Computed values

Formula, Space group, Theory, Result, experiment
Hg₃Tl₂S₄, No. 15, DFT (r2SCAN), lattice parameter a 11.793 Å; lattice parameter b 6.730 Å; unit-cell edge length c 13.347 Å; angle β between lattice vectors a and c 114.11 °, -
NaCl-type potassium hydride, -, HSEsol, lattice parameter a 5.604 Å, a = 5.709 Å (rock-salt)
L12 Pt₃Tm, -, revPBE, lattice parameter a 4.110 Å, a = 4.04 Å (diffraction)
Sr₂Si₅N₈, No. 31, vdW-DF-cx, lattice parameter a 5.716 Å; lattice parameter b 6.834 Å; unit-cell edge length c 9.357 Å, -
SnAu₂K₂S₄, No. 2, r²SCAN0, "lattice parameter a 7.390 Å; lattice parameter b 8.245 Å; unit-cell edge length c 9.220 Å; unit cell angle ∠(b, c) 71.95 °; angle β between lattice vectors a and c 82.11 °; unit-cell parameter γ 68.28 °", -
sulvanite Cu3NbSe4, P-43m, DFT (r2SCAN), lattice parameter a 5.663 Å, a = 5.654 Å (powder)
CeSi, Pnma, optB88-vdW, lattice parameter a 8.227 Å; lattice parameter b 3.899 Å; unit-cell edge length c 5.884 Å, "a = 8.3, b = 3.955, c = 5.952 Å (diffraction, on the paper's own axes)"
AlBr3, P21/c, r²SCANh, lattice parameter a 7.586 Å; lattice parameter b 7.218 Å; unit-cell edge length c 10.450 Å; angle β between lattice vectors a and c 97.00 °, -
YVO4, I41/amd, PBE0, lattice parameter a 7.122 Å; unit-cell edge length c 6.263 Å, "a = 7.118, c = 6.289 Å (zircon type, single crystal)"
PGO (Pb₅Ge₃O₁₁), No. 143, r²SCANh, lattice parameter a 10.270 Å; unit-cell edge length c 10.710 Å, "a = 10.19, c = 10.624 Å (ferroelectric, trigonal P3)"
empressite (AgTe), -, AM05, lattice parameter a 19.708 Å; lattice parameter b 8.847 Å; unit-cell edge length c 4.640 Å, "a = 20.1, b = 8.882, c = 4.614 Å (diffraction, on the paper's own axes)"
B2 LaMg, Pm-3m, r²SCAN0, lattice parameter a 3.989 Å, "a = 3.96 Å (CsCl type, 298 K)"